Simulation summary

According to r²SCAN, a phosphorus-for-arsenic substitution (site 2 of 3) in Ga3AlAs3Sb (R3m) (sublattice concentration 1/12) has a substitution energy of 0.01 eV. According to optB88-vdW, Sr2PdAuZn2 (Pmc21) (remark: doubtful: it includes the strain energy of another functional's geometry) has a formation energy of -0.66 eV per atom. According to LDA, S substituting for F in BaRhF6 (R-3m) (1 in 18) has a density of states within about 0.4 eV of the Fermi level of 0.643 states/eV per atom. According to PBEsol, a tin-for-germanium substitution (site 1 of 2) in La8Ge5Te (I-4) (sublattice concentration 1/10) has a substitution energy of 0.20 eV. According to PBEsol, a neutral chromium vacancy in Cr3As (Pm-3n) (supercell of 32 atoms) has a mean outward shift of the defect site's first shell of neighbours of -0.028 Å and a largest shift of a host atom of 0.115 Å. At the HSE06 level, the (110) surface of SrPdTe (I41md) (9.4 Å film) shows a calculated smallest direct gap of 1.097 eV. According to LDA, ZrS2 (zirconium(IV) sulfide) (R-3m) has a mean electron effective mass of 0.38 electron masses. According to AM05, Ba2AuSb (P4/mmm) (remark: doubtful: it includes the strain energy of another functional's geometry) has a formation energy of -0.81 eV per atom. According to PBEsol, YPtP (11-20) (P-6m2) (8.2 Å thick film) has a surface energy of 1.61 J/m². At the r²SCAN level, In3Ga3As2Sb4 (C222) shows a lattice constant a of 3.146 Å, a lattice constant b of 23.26 Å, a lattice constant c of 7.851 Å, a density of 6.883 g/cm³, a mean distance to the nearest neighbour of 2.772 Å and a mean distance from In to its 6 nearest neighbours of 3.040 Å. According to LDA, L21 MnCu2Al has a density of states within about 0.4 eV of the Fermi level of 0.417 states/eV per atom, a spin polarisation near the Fermi level of -15.91 % and a largest spin moment on one atom of 3.039 μB. When MnCu2Al (Fm-3m) is measured, the ordered moment is 3.7 μB (for Mn, 77 K, neutron diffraction). According to PBEsol, a neutral Ga vacancy (site 2 of 3) in Zr4PtGa3 (Pmm2) (32-atom cell) has a density of states within about 0.4 eV of the Fermi level of 0.802 states/eV per atom. At the r²SCAN level, Sc8AlInSe2S4 (C2/m) shows a volume of 19.8 Å³ per atom. At the optB86b-vdW+U level, an indium-for-magnesium substitution in Mg2VO4 (Fd-3m) (sublattice concentration 1/8) shows a density of states within about 0.4 eV of the Fermi level of 0.141 states/eV per atom, a spin polarisation near the Fermi level of 99.96 %, a net spin moment of the cell of 5 μB and a largest spin moment on one atom of 1.442 μB. At the PBEsol+DMFT level, a neutral Pt vacancy (next to 6 Fe and 6 Pt) in Fe4Pt5 (I4/mmm) (27-atom cell) shows a largest lasting moment of a d shell in the paramagnet of 2.822 μB and a largest instantaneous moment of a d shell of 2.984 μB. According to BEEF-vdW, Fe4ZnGa (110) (C2/m) (3.5 Å thick film) (remark: doubtful: it includes the strain energy of another functional's geometry) has a surface energy of 2.29 J/m². According to r²SCAN+SOC, CaRhAl5 (P4/mmm) has a density of states within about 0.4 eV of the Fermi level of 0.331 states/eV per atom. According to r²SCAN, Zr4Ag3AuZn8 (Imm2) has a density of 8.609 g/cm³, a mean distance to the nearest neighbour of 2.729 Å, a lattice constant a of 6.388 Å, a lattice constant b of 8.763 Å, a lattice constant c of 9.707 Å and a mean distance from Au to its 12 nearest neighbours of 2.890 Å. At the r²SCAN+D3(BJ) level, a phosphorus-for-sulfur substitution (site 5 of 6) in HfZrPtS6 (P3m1) (sublattice concentration 1/24) shows a lattice constant a of 3.619 Å, a lattice constant c of 16.79 Å, a mean distance from the doped site to its 3 nearest neighbours of 2.343 Å and a change in volume per atom of -0.193 %. According to HSE06, YSeO3F (P21/m) has a calculated band gap of 5.62 eV. At the r²SCAN+D3(BJ)+SOC level, a neutral iridium vacancy in NaIrS2 (P-3m1) (vs. pure elements, 36 atoms/cell) shows a formation energy of 2.65 eV. At the HSE06 level, Hf3Cu4Si2 (10-10) (P-62m) (16.2 Å thick film) shows a work function of 3.41 eV. At the r²SCAN level, a tin-for-magnesium substitution (next to 1 Mg, 3 Ru and 12 Zn) in Mg3RuZn8 (P3m1) (sublattice concentration 1/9) shows a lattice constant a of 5.074 Å, a lattice constant c of 8.121 Å, a mean distance from the doped site to its 16 nearest neighbours of 2.986 Å and a change in volume per atom of 0.890 %. According to PBEsol, Ti4MnSe8 (001) (F-43m) (15.5 Å thick film) has a surface energy of 0.27 J/m².